When SbAl4PAs4 (R3m) is calculated with PBEsol (remark: without LO-TO splitting), the maximum zone-center phonon frequency (no LO-TO splitting) is 407 cm^-1. We ran PET-OMAD-S (machine-learned potential) on La2AgSi2 (C2/m) (remark: without LO-TO splitting) and found that its maximum zone-center phonon frequency (no LO-TO splitting) is 381 cm^-1. We ran PBEsol+D3 on K2GeBr6 (I4/m) and found that its formation energy per atom is -1.53 eV per atom. We ran LDA on hexagonal close-packed nickel and found that its net spin moment is 0.58 Bohr magnetons per atom. As measured, Ni (phase not stated) has a saturation moment per atom of 0.62 μB (total moment, spin plus orbital). We ran PBEsol on CsNa2Bi (Fm-3m) (on the lattice of CsNa2Sb) and found that its mean nearest-neighbour distance is 3.459 angstrom and its mean Bi-site bond distance (CN = 8) is 3.459 angstrom. We ran PBEsol on NaCl3 (sodium trichloride) (R-3m) (-1% uniaxial strain along [1-100]) and found that its conduction-band effective mass is 0.71 m_e. When SrPb5Te6 (C2/m) (+3% biaxial strain in the (001) plane) is calculated with HSE06, the volume is 36.1 Å3/atom. We ran MN15-L on Y2ZrCu6 (P6/mmm) and found that its theoretical energy band gap is 0.00 eV. We ran r²SCAN on Pd2AuTe6 (P-31m) (+2.4% biaxial strain in the (0001) plane) and found that its volume is 25.9 Å3/atom. We ran PBEsol on Mo2RhNi (P4/mmm) and found that its formation energy per atom is -0.08 eV per atom. When CdSnSi2O7 (C2) is calculated with r²SCAN, the volume is 12.0 Å3/atom. We ran PBEsol on TaCr3S8 (R-3m) (spins 120° order) and found that its average DOS within approximately ±0.4 eV of the Fermi level is 0.610 states/eV per atom, its maximum atom-resolved spin moment is 2.187 Bohr magnetons and its energy relative to the ferromagnetically initialized state is 51.35 meV per Cr atom. We ran LDA on RuCrCoGa (F-43m) and found that its average DOS within approximately ±0.2 eV of the Fermi level is 0.697 states/eV per atom, its average band velocity magnitude at E_F is 1.015 10⁵ m/s, its spin polarisation in the vicinity of the Fermi level is 91.34 % and its maximum atom-resolved spin moment is 1.523 Bohr magnetons. We ran PET-MAD-S 1.6+D3(BJ) (machine-learned potential) on C5H3BrN2Se2 (P1) (at 4 GPa) and found that its volume is 12.3 Å3/atom. When WSe2 (P-6m2) (+5.4% shear strain between [11-20] and [1-100]) is calculated with r2SCAN+rVV10, the m_h* (harmonic average over directions) is 0.914 m_e, the E_strained − E_unstrained is 15.03 meV atom⁻¹ and the τ is 4.155 GPa. When WSe2 (monolayer, P63/mmc) is measured, the hole mass is 0.45 m_e (monolayer, temperature dependence of Shubnikov-de Haas oscillation amplitude). When BaAu2AlSn (P4/nmm) (at 1 GPa) is calculated with PBEsol, the volume is 23.5 Å3/atom. We ran SOGGA11 on SO3 (sulfur trioxide) (P-421c) and found that its strong-absorption edge at α = 10 × 10⁴ cm⁻¹ is 6.671 eV, its power reflection coefficient at 589 nm is 6.795 %, its refractive index n (λ = 589 nm) is 1.705, its k at 589 nm is 0.000, its refractive index n (λ = 193 nm) is 2.232 and its k at 193 nm is 0.053. When CsScS2 (P63/mmc) is calculated with SevenNet-l3i5 (machine-learned potential), the compression modulus is 47 GPa. When RbMg4Bi3 (P4/mmm) is calculated with r2SCAN+D4, the conduction-band effective mass is 0.37 m_e. We ran PET-OMat-S+D3(BJ) (machine-learned potential) on ZrGeO4 (zirconium germanate) (I41/amd) and found that its compression modulus is 198 GPa. Measurements on ZrGeO4 (I41/a) find a bulk modulus of 238 GPa. We ran LDA on tetragonal calcium titanate perovskite (+1.6% uniaxial strain along [100]) (remark: doubtful) and found that its conduction-band effective mass is 0.86 m_e. When B4BiAsSb2 (Amm2) (+1.6% biaxial strain in the (001) plane, other dimensions held) is calculated with HLE17, the median optical excitation energy is 4.458 eV. When HfGeN2O (Cc) is calculated with r²SCAN, the conduction-band effective mass is 0.61 m_e. We ran BEEF-vdW on CoMn3 (P4/nmm) (remark: doubtful) and found that its maximum atom-resolved spin moment is 0.000 Bohr magnetons. When ZrTiCu (Cmmm) is calculated with PET-OMat-S (machine-learned potential), the G_VRH is 44.81 GPa, the E_VRH is 117.9 GPa, the ν_VRH is 0.316, the longitudinal acoustic velocity (polycrystalline average) is 5.090 km/s, the polycrystalline shear wave velocity is 2.642 km/s and the Debye temperature (elastic) is 339.3 K. When Li2CaMgI6 (R3) is calculated with HSE06, the formation energy per atom is -1.46 eV per atom. When Mo3Rh2Cu3 (R32) is calculated with MACE-MPA-0 (machine-learned potential), the compression modulus is 222 GPa. When ZrScTi2Ni8In4 (I4/mmm) is calculated with PET-OMat-S (machine-learned potential), the volume is 15.0 Å3/atom. When ScAuSn (P63/mmc) is calculated with PBEsol, the polycrystalline shear wave velocity is 1.518 km/s and the Debye temperature (elastic) is 187.5 K. We ran r2SCAN+SOC on Na2ThSb2 (P-3m1) (+0.75% shear strain between [1-100] and [11-20]) (remark: doubtful) and found that its m_h* (harmonic average over directions) is 0.390 m_e. When HP1-SiS2 (P21/c) (+1.2% shear strain between [010] and [100]) is calculated with HSE06+D3, the conduction-band effective mass is 0.64 m_e. When Nb3Ru4Ni (I4/mmm) is calculated with PBEsol, the density is 10.50 g/cm^3, the mean nearest-neighbour distance is 2.614 angstrom, the lattice parameter a is 4.412 angstrom, the unit-cell edge length c is 12.05 angstrom and the mean Ni-site bond distance (CN = 14) is 2.834 angstrom.